At the hybrid DFT (HSE06) level, MgLi4P2 in P42/mnm shows a computed lowest direct band-gap energy E_dir of 0.690 eV.

According to GLLB-SC, boron nitride in Fmm2 (at 0.5 gigapascals) has a computed lowest direct band-gap energy E_dir of 7.228 eV. Experimentally, BN (hexagonal (h-BN), P63/mmc) has a smallest direct gap of 6.4 eV (film, 300 K, photocurrent spectroscopy).

At the GW (G0W0 from HSE06) level, orthorhombic perovskite lanthanum scandate ((001) biaxial strain, ε∥ = +1.6%, ε⊥ = 0) shows a computed lowest direct band-gap energy E_dir of 6.785 eV. When unstrained LaScO3 (Pnma) is measured, the band gap is 6.0 eV (onset of optical conductivity).

At the hybrid DFT (HSE06) level, GaAl2P3 in Imm2 (uniaxially strained by +2% along [100]) shows a computed lowest direct band-gap energy E_dir of 2.668 eV.

At the hybrid DFT (HSE06) level, chalcopyrite CdGeAs2 in I-42d shows a computed lowest direct band-gap energy E_dir of 0.429 eV. In the lab, it shows a band gap of 0.53 eV.

According to evGW0@PBEsol, ordered AlAs0.2Sb0.8 in I-4 (at 1.5 gigapascals) has a computed lowest direct band-gap energy E_dir of 2.104 eV.

According to HSE06+D3, nitrogen in P42/mnm (at 1 gigapascals) has a computed lowest direct band-gap energy E_dir of 9.125 eV. Experimentally, N2 (Pa-3) has an optical gap of 8.5 eV (film, 6 K, VUV absorption).

According to MS0, SrCaCdAsSb in Cmc21 (uniaxially strained by -2% along [100]) has a computed lowest direct band-gap energy E_dir of 0.756 eV.

According to hybrid DFT (HSE06), ordered Mg0.75Hg0.25S in P-43m (+1% isotropic strain within the (110) plane) has a computed lowest direct band-gap energy E_dir of 2.894 eV.

According to hybrid DFT (HSE06), ordered Ga0.5Al0.5P0.75As0.25 in P3m1 (lattice parameters set to Ga2Al2P3Sb values) has a computed lowest direct band-gap energy E_dir of 1.716 eV.

According to DFT (LDA), Pb5SnS2Te4 in Pm (-3.6% isotropic strain within the (100) plane) has a computed lowest direct band-gap energy E_dir of 0.203 eV.

According to DFT-PBEsol, CdZnSnSe4 in I-4 (+1% isotropic strain within the (001) plane) has a computed lowest direct band-gap energy E_dir of 0.777 eV.

According to hybrid DFT (HSE06), Sc2InGaO6 in P-3m1 (-3% uniaxial strain along [0001]) has a computed lowest direct band-gap energy E_dir of 3.738 eV, an E(ε) − E(0) of 8.791 meV/atom and a uniaxial stress (+ tensile, − compressive) of -7.434 GPa.

According to PBE0, ordered In0.5Al0.5P0.5As0.5 in P3m1 (+1.5% [1-100]/[0001] shear strain) has a computed lowest direct band-gap energy E_dir of 2.361 eV.

According to GW (G0W0 from HSE06), rhombohedral BTO (uniaxially strained by +1.5% along [11-20]) has a computed lowest direct band-gap energy E_dir of 4.593 eV. Experiment gives unstrained BaTiO3 (P4mm) a smallest direct gap of 3.05 eV (298 K, optical absorption).

At the DFT-PBEsol level, MgZnGeO4 in Imma (on the lattice of MgZnSnO4) shows a computed lowest direct band-gap energy E_dir of 1.797 eV.

According to vdW-DF3-opt1, bismuth niobate in I41/a has a computed lowest direct band-gap energy E_dir of 3.099 eV. As measured, BiNbO4 (P-1) has a band gap of 3.36 eV (powder, diffuse reflectance).

At the DFT (r2SCAN) level, CuCd2GaS4 in I-4 (lattice parameters set to CuHg2GaS4 values) shows a computed lowest direct band-gap energy E_dir of 0.919 eV.

According to hybrid DFT (HSE06), B4N2PAs in P3m1 (remark: doubtful) has a computed lowest direct band-gap energy E_dir of 0.614 eV.

According to hybrid DFT (HSE06), BeCdGe2P4 in I-4 (on the lattice of BeCdSi2P4) has a computed lowest direct band-gap energy E_dir of 1.962 eV.

At the HISS level, Cs2AgRhH6 in P-3m1 shows a computed lowest direct band-gap energy E_dir of 4.067 eV, a reciprocal of the direction-averaged inverse hole effective mass of 1.293 m0, a Hill-averaged shear modulus GH of 8.98 GPa, an isotropic Young's modulus in the Voigt–Reuss–Hill (VRH) scheme of 23.36 GPa, a second-order elastic constant C11 of 29.97 GPa and a second-order elastic constant C12 of 12.25 GPa.

At the hybrid DFT (HSE06) level, Y2GeO5 in Cmc21 (+2% biaxial strain in the (001) plane) shows a computed lowest direct band-gap energy E_dir of 3.934 eV.

At the r2SCAN+D3(BJ)-ATM level, MgSe in Pmmn shows a computed lowest direct band-gap energy E_dir of 3.275 eV. When MgSe (zincblende, F-43m) is measured, the band gap is 4.0 eV.

At the MGGAC level, ordered Zn0.5Hg0.5Te in P3m1 (-3% isotropic strain within the (11-20) plane) shows a computed lowest direct band-gap energy E_dir of 1.291 eV.

At the LMBJ level, SnGeSi2O8 in Cmmm shows a computed lowest direct band-gap energy E_dir of 4.464 eV.

According to hybrid DFT (HSE06), SrMgSe2 in R-3m ((0001) biaxial strain, ε∥ = +1.5%, ε⊥ = 0) has a computed lowest direct band-gap energy E_dir of 2.997 eV.

According to hybrid DFT (HSE06), Rb2PdF3Br in Amm2 has a computed lowest direct band-gap energy E_dir of 2.988 eV.

At the hybrid DFT (HSE06) level, NaBeAs in P-6m2 shows a computed lowest direct band-gap energy E_dir of 2.012 eV.

At the r2SCANh level, KRbIn2As2O in Cm (+1.5% [010]/[100] shear strain) shows a computed lowest direct band-gap energy E_dir of 1.703 eV, an E(ε) − E(0) of 0.389 meV/atom and a shear component of the stress tensor of 0.310 GPa.

At the LAK level, Cd2Hg2ZnSe5 in Imm2 shows a computed lowest direct band-gap energy E_dir of 0.567 eV.

At the HSE06+D3(BJ) level, InGaO3 in Cmc21 (+1.5% axial strain along [100] at fixed cross-section) shows a computed lowest direct band-gap energy E_dir of 3.424 eV, an E(ε) − E(0) of 2.304 meV/atom and a uniaxial stress (+ tensile, − compressive) of 3.977 GPa. In experiments on unstrained InGaO3 (β-Ga2O3 type, C2/m), the band gap is 3.3 eV (approximate).

At the DFT (r2SCAN) level, ordered In0.75Al0.25As in Pmm2 shows a computed lowest direct band-gap energy E_dir of 0.601 eV.